DFT results

TiRh in R-3m, #166, (11-20) surface, t_film = 8.8 Å by PBEsol => surface energy 2.00 J/m2
WSeTe in P-3m1, sheet, 2 layers by LDA => ionization energy 4.40 eV
GaAl4As3Sb2 in Cm, #8, Al_i× center, 30-atom supercell, elemental reference states by PBEsol => formation energy 2.21 eV
In2GaSb3 in Imm2 by MACE-MPA-0 (machine-learned potential) => elastic Debye temperature 198.7 K
B20 NiSi in P213, #198, (001) surface, t_film = 6.8 Å by PBEsol => density of states within about 0.2 eV of the Fermi level 0.383 states/eV per atom
Pb, (001) slab, ca. 7 Å thick, outermost lead exchanged for germanium by PBE (remark: doubtful) => density of states within about 0.2 eV of the Fermi level 0.434 states/eV per atom
clinopyroxene MgGeO3 in C2/c, (001) surface, 10.3 Å film by LDA => ionization energy 6.97 eV
3R-MoSe2 in R3m, #160, isolated sheet, N = 3 layers by PW91 => calculated smallest direct gap 1.413 eV; vs experimental value: bulk MoSe2 (P63/mmc): smallest direct gap = 1.55 eV (single crystal, 300 K, A exciton transition energy, exciton binding not added, piezoreflectance)
NbS in P-6m2, #187 by MS2 => calculated band gap 0.00 eV
ZrTiNbN3 in Imm2, #44 by PBE => density of states within about 0.4 eV of the Fermi level 0.422 states/eV per atom
monoclinic HfO2 in P21/c, #14 by HSE06 => calculated smallest direct gap 5.665 eV; vs experimental value: smallest direct gap = 5.61 eV (monoclinic, powder, 300 K, diffuse reflectance)
Mg2ZnSTe2 in P3m1, #156, (11-20) surface, t_film = 4.3 Å by HSE06@PBE => ionization energy 6.34 eV
Ga3AsSb2 in Cmc21, #36 by r²SCAN => volume 26.7 Å³/atom
3R-NbS2, isolated sheet, thickness 1 layer by r2SCAN+D3(BJ) => mean distance to the nearest neighbour 2.476 Å, height between the outermost atoms 3.104 Å, lattice constant a 3.341 Å
Pd3IrCo12 in P-6m2, #187 by r²SCAN => net magnetic moment 1.46 μB/atom
InGaSeTe in P3m1, #156, Sb_Te center (next to 3 Ga), substituted fraction x = 1/8 by PBE+D3(BJ) => calculated gap between filled and empty levels 0.000 eV
MoCoNiCu in I-4m2, #119, (100) surface, t_film = 7.2 Å by PBE => calculated band gap 0.00 eV
Rb3KH2F2 in I4/mmm, #139, V_F× center, 32-atom supercell, elemental reference states by r²SCAN => formation energy 6.34 eV
Ge2Si in Pmn21, #31 by LDA => volume 21.4 Å³/atom
LiTi2O4 in Imm2, #44, N_O center (site 3 of 4), substituted fraction x = 1/20 by r²SCAN => substitution energy 2.63 eV
K2NiF4-type Ba2ZrO4, (001) surface, t_film = 20.2 Å by PBEsol => electron affinity 0.93 eV
ordered Hf0.2Ti0.8N in R-3m, #166, V_N× center (site 1 of 3), supercell size: 40 atoms by r2SCAN+SOC => density of states within about 0.4 eV of the Fermi level 0.398 states/eV per atom
Co2Cr3FeO8 in R-3m, #166 by rigid-ion Morse (force field) (remark: not the ground state) => shear modulus (Hill average) 73.75 GPa, Young's modulus (Hill average) 194.6 GPa, highest zone-centre vibration of the computed cell 826.7 cm⁻¹, energy of mixing from CoFe2O4 and CoCr2O4 in the Fd-3m structure 0.480 meV/atom, Poisson's ratio (Hill average) 0.320, longitudinal speed of sound in a polycrystal 7.325 km/s
Nb3CN2 in P-6m2, #187, Ti_Nb center (next to 6 N), substituted fraction x = 1/12 by PBEsol => density of states within about 0.4 eV of the Fermi level 0.457 states/eV per atom